DFT results

[LDA] Zn4SSeTe2 [Cm]: calculated smallest direct gap = 0.287 eV
[PBE0] Ba2ScTaO6 [P4/mmm]: calculated smallest direct gap = 3.274 eV [measured: Ba2ScTaO6 (Fm-3m): band gap = 4.66 eV (powder, diffuse reflectance)]
[GW (G0W0 from PBE)] InGa2AlP4 [Pm], +1.5% biaxial strain in the (010) plane, other dimensions held: calculated smallest direct gap = 1.617 eV
[GGA-PBE] WMoO6 [P21], +2.4% biaxial strain in the (001) plane, other dimensions held: calculated smallest direct gap = 1.165 eV
[GGA-PBE] ordered Ge0.125Si0.875C [P3m1], +1.5% axial strain in the [0001] direction: calculated smallest direct gap = 3.291 eV
[WC] natroxalate (NaCO2), -0.5% axial strain in the [010] direction: calculated smallest direct gap = 3.388 eV
[HSEsol] ScGa2AlO6 [Cm]: calculated smallest direct gap = 5.300 eV
[WC] CTiO4 [F-43m]: calculated smallest direct gap = 3.828 eV
[HSEsol] ordered SnS1.25Se0.75, 2D form, -1% in-plane uniaxial strain perpendicular to the shortest lattice vector: calculated smallest direct gap = 1.664 eV
[r²SCAN+D3(BJ)] TaNb2VO10 [Pm], +0.75% axial strain in the [100] direction: calculated smallest direct gap = 2.459 eV
[PBE0@PBE] MgAl2O4 [Imma], under biaxial strain of -1.2% in the (010) plane: calculated smallest direct gap = 7.197 eV
[LDA] ordered W0.5Mo0.5Se2 [P-6m2], +2% biaxial strain in (0001), no Poisson relaxation: calculated smallest direct gap = 1.072 eV [measured: unstrained W0.5Mo0.5Se2 (alloy, P63/mmc): smallest direct gap = 1.56 eV (optical absorption at room temperature)]
[GGA-PBEsol] BiInGa2O6 [R3]: calculated smallest direct gap = 2.318 eV
[HSE06@PBE] LaYTa2O8 [P2]: calculated smallest direct gap = 6.082 eV
[PBE0] zincblende CuI, -2.25% biaxial strain in (111), no Poisson relaxation: calculated smallest direct gap = 3.007 eV [measured: unstrained CuI (F-43m): band gap = 3.12 eV]
[GW (G0W0 from PBE)] rhombohedral MoS2: calculated smallest direct gap = 2.284 eV